First-principles data

LAK run on PbZnSe2 (P3m1), at a pressure of 2 GPa finished: me* = 0.39 m_e
PW91 run on Ti2P4Te (P-6m2) finished: volume per atom = 25 A^3/atom
PBE run on LaCeNiO4 (I4mm) (remark: doubtful) finished: cell parameter a = 3.745 angstrom, unit-cell edge length c = 13.13 angstrom, volumetric mass density = 7.246 g/cc, ⟨dNN⟩ = 2.092 angstrom, shortest bond length from O to its first coordination sphere = 1.872 angstrom, d_max from O to its first coordination shell = 2.400 angstrom
PET-MAD-S 1.6 (machine-learned potential) run on Al2AsP (P-6m2) (remark: doubtful: it includes the strain energy of another functional's geometry) finished: heat of formation = -0.1 eV atom⁻¹
EAM (force field) run on WMo2 (Fmmm), -1% biaxial strain in the (100) plane finished: volume per atom = 16 A^3/atom
PBE run on BaCaTi2O6 (P4/mmm), biaxially strained by +1.5% in the (110) plane finished: me* = 0.60 m_e
PBEsol run on CaSnO2 (Pmma) finished: max. Γ phonon freq. (computed cell) = 434.1 cm⁻¹, hole effective mass (harmonic mean over directions) = 0.454 m_e
PBE run on Pd2SeTe (P-6m2), biaxially strained by +2% in the (11-20) plane finished: out-of-plane strain ε⊥ for the (11-20) orientation = -2.948 %
LDA run on NbTaC2 (P4/mmm) finished: volume per atom = 11 A^3/atom
r2SCAN run on H2MnFeO4 (Pmc21), at 4 GPa finished: d_max from O to its first coordination shell = 1.984 angstrom, volumetric strain = -2.875 %
HSE06 run on InAl4BN6 (P3m1) finished: calculated Eg = 2.4 eV
mBJ run on Zr3TiO8 (Amm2), at a pressure of 4 GPa (remark: doubtful) finished: me* = 3.48 m_e
PBEsol run on NaYBi6 (P4/mmm) finished: N(E) within ~0.2 eV of EF = 0.480 states/eV per atom
MACE-MPA-0 (machine-learned potential) run on TaNb2VO10 (P-4) (remark: doubtful; without LO-TO splitting) finished: top zone-centre optical mode = 974 cm⁻¹
revPBE+D3(BJ) run on indium(II) sulfide (InS), freestanding sheet, biaxial in-plane strain ε = +1.5% finished: calculated direct band gap = 1.771 eV
PBE run on W (Im-3m) finished: elastic stiffness coefficient c44 = 138.6 GPa; vs measured: C44 151 GPa (bcc, single crystal, 298 K)
WC run on titanium orthosilicate (TiSiO4) (F-43m) finished: me* = 3.61 m_e
PBEsol run on tin monocarbide (SnC) (P6_3mc) (remark: without LO-TO splitting) finished: top zone-centre optical mode = 646 cm⁻¹
PBEsol run on copper gallium ditelluride (CuGaTe2) (R3m), lattice parameters set to CuAlTe2 values finished: ⟨dNN⟩ = 2.548 angstrom, mean bond length between the Ga site and its 4 nearest neighbours = 2.681 angstrom
PET-OMat-S (machine-learned potential) run on Be2LiZnAl2 (Pm) finished: heat of formation = 0.2 eV atom⁻¹
PBEsol run on Ba2ZrTiO6 (Fm-3m), under uniaxial strain of -1.2% in the [001] direction finished: volume per atom = 13 A^3/atom
WC run on Cs2IBr (Fm-3m) finished: minimum optical phonon frequency ω_min at the Γ point (imaginary modes negative) = 56.97 cm⁻¹
EAM (force field) run on Ag8Cu7Al (P3m1), under uniaxial strain of +1.5% in the [11-20] direction finished: volume per atom = 15 A^3/atom
PBEsol run on In4Te2SeS (I-4m2), +3% biaxial strain in the (001) plane finished: volume per atom = 27 A^3/atom
mBJ run on KNbO3 (Pm-3m) (remark: doubtful) finished: me* = 0.50 m_e
revPBE run on TiRuP (P-62m) finished: heat of formation = -1.0 eV atom⁻¹
PBEsol run on cuprite-type disilver oxide, under uniaxial strain of -0.75% in the [110] direction finished: volume per atom = 17 A^3/atom; vs measured: unstrained Ag2O (Pn-3m): volume 17.98 Å³/atom (diffraction)
LDA run on Sb4AlGaN3P3 (P3m1) finished: heat of formation = 0.1 eV atom⁻¹
PET-MAD-S 1.6 (machine-learned potential) run on Ca4AsNbS8 (C2/m) finished: bulk modulus K = 57 GPa
MACE-MPA-0 (machine-learned potential) run on Li12Bi4SO11 (Amm2) (remark: without LO-TO splitting) finished: top zone-centre optical mode = 584 cm⁻¹
PBEsol run on GeSi4C4Sn (Imm2), -3% biaxial strain in the (001) plane finished: average in-plane stress (tensile positive) = -9.440 GPa
LDA run on RuFe5Pt2 (Cmmm), [100], [010] shear strain component = +2.25% finished: net magnetic moment μ = 1.6 μB/atom